With rev-vdW-DF2, we obtain for rock salt barium monoselenide (remark: without LO-TO splitting) a top zone-centre optical mode of 108 1/cm. Experiment gives it a highest zone-centre phonon of 100 cm⁻¹ (infrared reflection TO mode).
With optB86b-vdW, we obtain for HgCr2Se4 in Fd-3m a longitudinal elastic wave velocity of 3.91 km/s, a transverse sound velocity v_t of 1.85 km/s and a θ_D of 218 K. Measurements on it find a Debye temperature of 540 K (spinel, high temperature range).